Simulation summary

CdZn3Te4 [Cm] / PBEsol / hole effective mass (harmonic mean over directions): 0.175 m0
SiGe3 [P-4m2], +1.2% biaxial strain in the (001) plane / LDA (remark: without LO-TO splitting) / top zone-centre optical mode: 397 cm-1
ordered KGeCl1.5Br1.5 [P-4m2] / SevenNet-l3i5 (machine-learned potential) / heat of formation: -1.2 eV/atom
lead metastannate [P4mm] / LDA (remark: without LO-TO splitting) / top zone-centre optical mode: 645 cm-1
spinel zinc ferrite [Fd-3m], nonmagnetic calculation / PBEsol (remark: doubtful) / N(E) within ~0.4 eV of E_F: 1.162 states/eV per atom / ΔE relative to the FM-initialized calculation: -142.8 meV per Fe atom
O3-NaCrO2 [R-3m], -3% uniaxial strain along [1-100], other dimensions held / MACE-MPA-0+D3(BJ) (machine-learned potential) (remark: not the ground state; without LO-TO splitting) / top zone-centre optical mode: 542 cm-1
CsPbCl2Br [P4/mmm] / rSCAN / computed E_g: 2.1 eV; vs measured: CsPbCl2Br (alloy, Pnma): band gap = 2.88 eV
3C-silver / CHGNet 0.3.0 (machine-learned potential) / G_VRH: 16.84 GPa / E_Hill: 46.96 GPa / elastic stiffness constant C11: 87.58 GPa / elastic stiffness constant C12: 66.98 GPa / elastic stiffness constant C44: 23.42 GPa / Voigt-Reuss-Hill Poisson ratio ν_VRH: 0.394; vs measured: shear modulus = 30.3 GPa (293 K, isotropic aggregate), Young's modulus = 76 GPa (fcc), C11 = 122 GPa (cubic, single crystal, 298 K, adiabatic), C12 = 93.4 GPa (A1, single crystal, 298 K, adiabatic), C44 = 46 GPa (cubic, single crystal, 298 K), Poisson's ratio = 0.367 (isotropic)
Li2InPb [Fm-3m] / MACE-MPA-0 (machine-learned potential) (remark: without LO-TO splitting) / top zone-centre optical mode: 252 cm-1
ordered Sc0.875Al0.125N [Cmmm] / LDA / V/N: 11 Å^3/atom
ordered GeS0.25Se0.25Te0.5 [Pm], -1% (010) biaxial strain / PBEsol / lattice parameter a: 4.109 angstrom / cell parameter along the b axis: 4.023 angstrom / unit-cell edge length c: 11.34 angstrom / density: 5.822 g/cm3 / mean NN distance: 2.656 angstrom / shortest Se–neighbor distance in the first coordination shell: 2.633 angstrom
copper gallium oxide [P3m1] / PBEsol / V/N: 12 Å^3/atom; vs measured: CuGaO2 (R-3m): volume = 11.32 Å³/atom (diffraction)
PbSi5C6 [P3m1] / PET-OMat-S (machine-learned potential) / minimum optical phonon frequency ω_min at the Γ point (imaginary modes negative): 67.45 cm-1
Fe3CoNi8 [P2/m], +1.5% uniaxial strain along [001] / LDA / total magnetic moment per atom: 1.3 μ_B/atom
stannite copper zinc germanium selenide [I-42m] / PBE (remark: doubtful: it includes the strain energy of another functional's geometry) / heat of formation: -0.4 eV/atom
beta-lithium aluminide, ε_biax = +1.5% in the (001) plane, all other strains zero / revPBE / minimum optical phonon frequency ω_min at the Γ point (imaginary modes negative): 257.2 cm-1
rock-salt ScN [Fm-3m], +4.5% biaxial strain in the (001) plane, other dimensions held / PBEsol / computed E_g: 0.0 eV; vs measured: unstrained ScN (Fm-3m): band gap = 0.9 eV
HfNbCN [P4/mmm] / SevenNet-l3i5 (machine-learned potential) / V/N: 12 Å^3/atom
ordered In0.25Ga0.75P [R3m], +1.5% (0001) biaxial strain / GFN1-xTB (tight binding) / strain-induced change in total energy: 4.526 meV per atom / mean in-plane stress (negative in compression): 2.043 GPa
carbon dioxide [C2221] / PBE / V/N: 8 Å^3/atom; vs measured: CO2 (Pa-3): volume = 14.82 Å³/atom (150 K, diffraction)
pyrite-type gold diantimonide / vdW-DF2 (remark: without LO-TO splitting) / top zone-centre optical mode: 140 cm-1
MnFe5Co [Cm] / PBEsol / computed E_g: 0.0 eV
tantalum nitride [P63/mmc] / PBE / N(E) within ~0.2 eV of E_F: 0.169 states/eV per atom
Y4CdAs4S [R3m], -1% uniaxial deformation along [0001] / PBE / mean transverse normal strain: 0.416 %
gallium selenide, ultrathin sheet / HSE03 / computed E_g: 2.5 eV
PbSnSSe [R3m] / PET-OMat-S (machine-learned potential) / elastic stiffness constant C44: 14.07 GPa / Voigt-Reuss-Hill Poisson ratio ν_VRH: 0.326 / longitudinal wave velocity of the polycrystalline aggregate: 2.942 km/s / polycrystalline transverse sound velocity: 1.496 km/s / Debye temperature (elastic): 165.4 K
cubic BAs [F-43m], +1.12% shear strain between [110] and [001] / GW (G0W0 from PBE) / computed E_g: 1.7 eV; vs measured: unstrained BAs (cubic (zinc blende), F-43m): band gap = 1.82 eV (single crystal, 300 K, UV-visible absorption)
SnSSe [C2/m] / PBE+D3(BJ) (remark: without LO-TO splitting) / top zone-centre optical mode: 301 cm-1
Y2TiAlO6 [P4/mmm] / r2SCAN / density of states at the Fermi level: 0.329 states/eV per atom
WReS3Se, ultrathin sheet, uniaxial strain ε_yy = -1.5%, y in-plane and ⊥ shortest lattice vector / PBE / N(E) within ~0.2 eV of E_F: 0.552 states/eV per atom / strain-induced change in total energy: 1.917 meV per atom / uniaxial stress (tension positive): -1.337 N/m
Sn3S5Se [Cm] / PBE+D3 / hole effective mass (harmonic mean over directions): 0.769 m0
In2AsSb [R3m] / PBEsol / V/N: 31 Å^3/atom